First-principles data

Experimentally, unstrained VNi3 (I4/mmm) has a volume of 11.31 Å³/atom (diffraction). At the r2SCAN-L level, D022 VNi3 (ε_[001] = +0.8%, uniaxial) shows an atomic volume of 11.1 Å³ per atom.
At the PET-OMat-S+D3(BJ) (machine-learned potential) level, InSbTe2Se (P2_1/m) shows an atomic volume of 31.9 Å³ per atom.
According to PBEsol, K4SeSO6 (P3m1) has a total (electronic + ionic) dielectric constant of 10.9.
According to PET-OMAD-S (machine-learned potential), InBP2 (R3m) has a B0 of 88 GPa.